First-principles data

According to DFT (r2SCAN), ZnTa2N4 in R-3 has an average volume per atom of 15.1 Å³/atom. According to DFT (r2SCAN), zinc orthosilicate in P4₁22 has an average volume per atom of 9.7 Å³/atom. In the lab, Zn2SiO4 (R-3) shows a volume of 12.52 Å³/atom (diffraction).